DFT results

As measured, MgSe (zincblende, F-43m) at ambient pressure has a band gap of 4.0 eV. At the PW91 level, rock-salt MgSe [Fm-3m] (at 4.5 GPa) shows a calculated band gap of 1.9 eV.
At the DFT-PBEsol level, CoMoSi₄ [P4/mmm, #123] shows an energy of formation of -0.4 eV per atom.
As measured, TaCo3 (Pm-3m) has a volume of 12.36 Å³/atom (diffraction). According to DFT-PBEsol, L12 TaCo₃ [Pm-3m, #221] has a volume of 12 Å³ per atom.
According to DFT-PBEsol, SiSn [P63mc] (+0.75% biaxial strain in the (0001) plane) has a volume of 27 Å³ per atom.
In experiments on CuAlSe2 (chalcopyrite, I-42d), the bulk modulus is 84 GPa. At the DFT-r2SCAN level, CuAlSe₂ [R-3m, #166] shows a bulk modulus of 67 GPa.
At the MACE-MPA-0 (machine-learned potential) level, TiRhAl₂ [P4/mmm, #123] shows an elastic constant C44 of 103.5 GPa, a Poisson's ratio (Hill average) of 0.343, a longitudinal speed of sound in a polycrystal of 6.336 km/s, a transverse speed of sound in a polycrystal of 3.099 km/s and an elastic Debye temperature of 421.6 K.
Experiment gives CaCd2P2 (P-3m1) a band gap of 1.58 eV (powder, photoluminescence). According to HSE06@PBE, CaCd₂P₂ [P-3m1, #164] has a calculated smallest direct gap of 1.679 eV.
Experimentally, unstrained GaP (F-43m) has a band gap of 2.26 eV (approximate). According to GW (G0W0@PBEsol), GaP [F-43m, #216] (in the unit cell of GaAs) has a calculated band gap of 1.6 eV.
According to PET-OMAD-S (machine-learned potential), MgCdTe₂ [P3m1, #156] (remark: without LO-TO splitting) has a top optical phonon of 243 cm⁻¹.
According to PBE0, MgHgS₂ [P-4m2, #115] (uniaxial strain ∥ [001]: -3%, transverse dimensions constant) has a calculated smallest direct gap of 2.948 eV.
At the DFT-PBE level, Rh₃Ag [P4/mmm, #123] shows a density of states within about 0.2 eV of the Fermi level of 1.089 states/eV per atom and a mean Fermi velocity of 3.747 10⁵ m/s.
In experiments on KTaO3 (perovskite, Pm-3m) at ambient pressure, the electron mass is 0.8 m_e (density-of-states, Seebeck coefficient). According to DFT (LDA), cubic perovskite KTaO₃ (P = 15 GPa) has a mean electron mass of 0.36 electron masses.
According to PET-MAD-S 1.6+D3(BJ) (machine-learned potential), CuAu-ordered Ga₂PAs (biaxially strained by +1.5% in the (001) plane) has a volume of 21 Å³ per atom.
According to rev-vdW-DF2, B2 RhIn has a density of states within about 0.2 eV of the Fermi level of 0.577 states/eV per atom, a mean Fermi velocity of 3.789 10⁵ m/s, a Drude plasma energy (mean over directions) of 4.893 eV and a resistivity times mean free path, ρλ (mean over directions) of 11.97 10⁻¹⁶ Ω m².
In the lab, MgTe (wurtzite, P63mc) shows a density of 3.85 g/cm³. According to DFT-PBEsol, MgTe [Cmc2₁, #36] has a lattice constant a of 4.568 Å, a lattice constant b of 7.895 Å, a lattice constant c of 7.412 Å, a density of 3.775 g/cm³, a mean distance to the nearest neighbour of 2.788 Å and a mean distance from Te to its 4 nearest neighbours of 2.789 Å.
In experiments on ZrAs (P63/mmc), the volume is 20.16 Å³/atom (diffraction). According to DFT (LDA), TiP-type ZrAs [P63/mmc] has a volume of 20 Å³ per atom.